{"formula": "hcp Tc", "sg": "P63/mmc", "experimental value": "volume = 14.30 Å³/atom (diffraction)", "xc": "SCAN", "V/N [Å^3/atom]": 14.1}
{"formula": "rock salt rubidium iodide", "experimental value": "shear modulus = 4.99 GPa (rock salt, 295 K, Hill average of measured single-crystal constants, ultrasonic pulse), Young's modulus = 13.04 GPa (NaCl structure, polycrystal, 298 K, Voigt-Reuss-Hill average of single-crystal constants, from single-crystal elastic constants), Poisson's ratio = 0.303 (rock salt, 298 K, Hill average of measured single-crystal constants, ultrasonic pulse), C11 = 25.85 GPa (rock salt, single crystal), C12 = 3.7 GPa (NaCl structure, single crystal, 298 K, adiabatic, ultrasonic)", "xc": "B3LYP", "G_iso [GPa]": 4.90, "aggregate Young's modulus [GPa]": 12.4, "Poisson coefficient ν in the isotropic approximation": 0.267, "C11 [GPa]": 20.1, "C12 [GPa]": 3.2, "C13 [GPa]": 3.2}
{"formula": "Heusler InPd2Ti", "xc": "RPBE", "net magnetization [Bohr magnetons per atom]": 0.00}
{"formula": "aragonite calcium carbonate", "experimental value": "formation enthalpy = -1207 kJ/mol (orthorhombic)", "xc": "revPBE+D3", "enthalpy of formation [eV atom⁻¹]": -2.26}
{"formula": "YbAgGe (ytterbium silver germanide)", "sg": "P-62m", "experimental value": "volume = 19.81 Å³/atom (diffraction)", "xc": "PBE0", "V/N [Å^3/atom]": 21.6}
{"formula": "zinc blende gallium(III) nitride", "sg": "F-43m", "experimental value": "GaN (P63mc): formation enthalpy = -160 kJ/mol (298 K, thermochemical tables)", "xc": "revPBE+D3", "enthalpy of formation [eV atom⁻¹]": -0.51}
{"formula": "SbSeI", "sg": "Pnma", "experimental value": "a = 8.698, b = 4.127, c = 10.412 Å (structure determination, on the paper's own axes)", "xc": "r²SCAN+D4", "unit-cell parameter a [Å]": 8.915, "b [Å]": 4.149, "lattice parameter c [Å]": 10.544}
{"formula": "covellite cupric sulfide", "xc": "SCAN", "net magnetization [Bohr magnetons per atom]": 0.00}
{"formula": "orthorhombic perovskite neodymium scandium oxide", "xc": "r²SCAN0", "bulk elastic modulus [GPa]": 183}
{"formula": "tetragonal sodium tetrathiophosphate", "experimental value": "highest zone-centre phonon = 570 cm⁻¹ (powder, 100 K, Raman)", "xc": "PET-MAD, harmonic, on a structure that the potential relaxed and DFT didn't", "remark": "without LO-TO splitting", "maximum zone-center phonon frequency (no LO-TO splitting) [cm⁻¹]": 546}
{"formula": "chalcopyrite silver gallium diselenide", "experimental value": "C11 = 80.1 GPa (inelastic neutron scattering), C12 = 51.6 GPa (inelastic neutron scattering), C13 = 52.6 GPa (inelastic neutron scattering)", "xc": "PBEsol", "G_iso [GPa]": 18.5, "aggregate Young's modulus [GPa]": 50.4, "Poisson coefficient ν in the isotropic approximation": 0.361, "C11 [GPa]": 79.1, "C12 [GPa]": 53.5, "C13 [GPa]": 52.0}
{"formula": "platinum(IV) selenide (PtSe2)", "sg": "P-3m1", "experimental value": "a = 3.73, c = 5.07 Å (CdI2 type, X-ray diffraction)", "xc": "PBEsol", "unit-cell parameter a [Å]": 3.763, "lattice parameter c [Å]": 4.850}
{"formula": "stannite CZGSe", "sg": "I-42m", "experimental value": "a = 5.606 Å (reported as stannite, Cu/Zn disorder likely, X-ray diffraction)", "xc": "r2SCAN", "unit-cell parameter a [Å]": 5.580, "lattice parameter c [Å]": 11.187}
{"formula": "B2 RhY", "sg": "Pm-3m", "experimental value": "a = 3.41 Å (CsCl type, 298 K)", "xc": "HSEsol", "unit-cell parameter a [Å]": 3.377}
{"formula": "α-CoI2", "sg": "P-3m1", "experimental value": "a = 3.96 Å", "xc": "LDA", "unit-cell parameter a [Å]": 3.762, "lattice parameter c [Å]": 6.039}
{"formula": "Mn2Al3Si3O11(OH)3", "sg": "P21/m", "xc": "r²SCAN+U", "enthalpy of formation [eV atom⁻¹]": -2.70}